Ca₄PNBr₂ (space group #10) was studied in HSE06 hybrid DFT, where its calculated bandgap equals 2.19 eV.

Mo₂WNb (space group #44) was studied in r2SCAN meta-GGA, where its calculated bandgap equals 0.00 eV.

Within HSE06 hybrid DFT, Si₃GeS₄Se₄ (space group #1) is found to have a calculated bandgap of 3.14 eV.

Mo₃TiSi₂C₆ (space group #156) (+1.5% uniaxial strain along [0001]) was studied in r2SCAN-L, where its calculated bandgap equals 0.00 eV.

Experiment gives Sb2Te2Se (R-3m) a band gap of 0.34 eV (296 K, optical transmission). Within HISS, Sb₂Te₂Se (space group #71) is found to have a calculated bandgap of 0.00 eV.

Within r2SCAN+D3(BJ), SnCdNa₂SeS₃ (space group #1) is found to have a calculated bandgap of 2.28 eV.

Within MS-B86bl, GaCu₄Hf (space group #216) is found to have a calculated bandgap of 0.00 eV.

GaAlN₂ (space group #166) was studied in HSE06 hybrid DFT, where its calculated bandgap equals 3.72 eV.

In experiments on SrIn2O4 (Pnma), the optical gap is 3.8 eV (from a Tauc plot, at an unstated temperature, by diffuse reflectance, on a powder). SrIn2O4 (space group Pnma) (+1.6% biaxial strain in the (001) plane, other dimensions held) was studied in HSE06 hybrid DFT, where its calculated bandgap equals 3.24 eV.

Within DFT (PBEsol), SrBa₃Na₄As₄ (space group #215) is found to have a calculated bandgap of 0.85 eV.

Within r2SCAN-L, Pb2HgSn3Se6 (space group C2/m) (-3% uniaxial strain along [010]) (remark: doubtful: the gap is so narrow that the bands may be crossed or inverted) is found to have a calculated bandgap of 0.12 eV.

GeSi₃ (space group #187) was studied in HSE06 hybrid DFT, where its calculated bandgap equals 0.91 eV.

Within HSEsol, Ru5Pt3 (space group Amm2) is found to have a calculated bandgap of 0.00 eV.

PbSnZnBeP₄ (space group #82) was studied in r2SCAN+SOC, where its calculated bandgap equals 0.43 eV.

Hf₃N₂ (space group #160) was studied in HSE06 hybrid DFT, where its calculated bandgap equals 0.00 eV.

Within SOGGA11-X, Al₄PAs₃ (space group #25) is found to have a calculated bandgap of 3.74 eV.

Within GLLB-SC, AlScN₂ (space group #160) (at 8 GPa) is found to have a calculated bandgap of 5.49 eV.

As measured, PbS0.5Se0.5 (alloy, Fm-3m) at ambient pressure has a band gap of 0.33 eV (300 K). Within HSE06 hybrid DFT, Pb2SSe (space group I41/amd) (at 1 GPa) is found to have a calculated bandgap of 0.73 eV.

AlGa₂Y₂BAs₆ (space group #5) was studied in optB88-vdW, where its calculated bandgap equals 0.60 eV.

Hg₄CdSe₄Te (space group #44) was studied in DFT (PBEsol), where its calculated bandgap equals 0.00 eV.

Within GLLB-SC, B₃As₂Sb (space group #156) (-2.25% biaxial strain in the (10-10) plane) is found to have a calculated bandgap of 0.73 eV.

Within HSE06 hybrid DFT, Zn₂SeSF₂ (space group #1) is found to have a calculated bandgap of 3.06 eV.

Within HSE06 hybrid DFT, MnNb₅ (space group #123) is found to have a calculated bandgap of 0.00 eV.

Within HSE06 hybrid DFT, Ga₂MgSi₂ (space group #139) (on the lattice of MgGa2Al2) is found to have a calculated bandgap of 0.00 eV.

TaLaMg₂O₆ (space group #148) was studied in HSE06 hybrid DFT, where its calculated bandgap equals 5.95 eV.

Within HISS, Al₄CdZnO₈ (space group #12) is found to have a calculated bandgap of 5.57 eV.

Mg₃RbKGeP₄ (space group #3) was studied in optB88-vdW, where its calculated bandgap equals 0.89 eV.

Mo2Ag2Cu (space group I4mm) (+2.4% uniaxial strain along [001]) was studied in revTPSS, where its calculated bandgap equals 0.00 eV.

Na2Rh (space group Fm-3m) (at 1 GPa) was studied in TASK, where its calculated bandgap equals 0.00 eV.

Experimentally, CuAlS2 (chalcopyrite, I-42d) at ambient pressure has a band gap of 3.5 eV (298 K). Within HSE06 hybrid DFT, chalcopyrite CuAlS2 (space group I-42d) (at 8 GPa) is found to have a calculated bandgap of 3.00 eV.

When ZnGeP2 (I-42d) is measured, the band gap is 2.05 eV (experimental pseudodirect gap quoted from Landolt-Börnstein). Within HISS+SOC, zinc germanium phosphide (space group #115) is found to have a calculated bandgap of 1.25 eV.

Within r2SCAN meta-GGA, RuPd5GeSi2 (space group Amm2) is found to have a calculated bandgap of 0.00 eV.